PBE run on K2Ni3S4 [Fddd] finished: V/N = 21.7 Å3/atom [experimental value: volume = 20.80 Å³/atom (diffraction)]
r2SCAN run on NaGaH3 [C2/m, #12] finished: theoretical Eg (direct) = 3.53 eV